Calculated properties

Formula  Space group  Case  Method  Volume [Å³ per atom]  lab value
Sc2ZnIn  P4/mmm  -  PET-OMAD-S (machine-learned potential)  19.8  -
LaCaPtAl  R3m  -  r²SCAN  31.2  -
MgLaGe2  P4/mmm  -  MACE-MPA-0 (machine-learned potential)  23.3  -
Ac2O3  P-3m1  P = 8 GPa  PET-OMat-S+D3(BJ) (machine-learned potential)  16.2  Ac2O3 (P-3m1) at ambient pressure: volume 18.16 Å³/atom (diffraction)
Mg2SnSiP4  I-4  -  PBEsol  22.7  -
Rb2InBi  Cmcm  -  PBEsol  40.3  -
beta-Ga2Se3  -  -  r2SCAN+rVV10  24.6  volume 24.56 Å³/atom (diffraction)
CaLa2Mg  P4mm  -  r²SCAN  35.3  -